First-principles data

formula, space group, system, measured, functional, remark, result
tetragonal Ag5PZn, P4/mmm, -, -, PBEsol, -, DOS near EF (about ±0.4 eV) 0.326 states/eV per atom
monoclinic ordered Hf1.5Zr2.5C2SO, Pm, -, -, OFR2, doubtful: it includes the strain energy of another functional's geometry, Zr4C2SO–Hf4C2SO mixing energy (R-3m endmembers as reference) -1.733 meV per atom
tetragonal In2Ir2Sr, I4/mmm, "cadmium atom occupying an indium lattice site, 1-in-10 replacement", -, r2SCAN+SOC, -, DOS near EF (about ±0.4 eV) 0.500 states/eV per atom
CuIn2S2Se2, C2, "Br substituting for Se, 1 in 10", -, PET-OMAD-S (machine-learned potential), -, substitutional energy -0.94 eV
trigonal Pb2SSnTe2(11-20) surface, P-3m1, 8.8 Å thick film, -, HSEsol, -, calculated minimum direct energy gap 1.336 eV
orthorhombic Ca2FP(010) surface, Pmmn, 10.6 Å thick film, -, optB88-vdW, -, electron affinity (EA) 1.69 eV
WMoS2Se2, Pmn21, -, "WMoS2Se2 (alloy, P63/mmc): optical gap 1.74 eV (nanostructure, UV-Vis absorbance)", TPSSh, -, calculated largest spacing between adjacent energy levels near the Fermi level 1.438 eV; calculated gap between the highest occupied and lowest unoccupied levels 1.438 eV
trigonal CuGaMg3Y3Zn, P3, "neutral native yttrium interstitial, relative to the pure elements, supercell of 27 atoms", -, HSE06, doubtful: it includes the strain energy of another functional's geometry, defect formation enthalpy ΔHf 3.38 eV
tetragonal CoCuNi2, P4/mmm, "gold atom occupying a copper lattice site, 1-in-8 replacement", -, r2SCAN, -, substitutional energy 0.29 eV
triclinic C3Sn2Zr5, P-1, "neutral missing zirconium atom (site 3 of 3), relative to the pure elements, supercell of 30 atoms", -, MACE-MPA-0 (machine-learned potential), -, defect formation enthalpy ΔHf 4.49 eV
tetragonal Hf2N2O, I4/mmm, -, -, r2SCAN, doubtful: two programs disagree under PBEsol, calculated Eg 2.38 eV
orthorhombic CdCsKPb, Ama2, "gallium atom occupying a lead lattice site, 1-in-8 replacement", -, r2SCAN, -, calculated largest spacing between adjacent energy levels near the Fermi level 0.317 eV; calculated gap between the highest occupied and lowest unoccupied levels 0.317 eV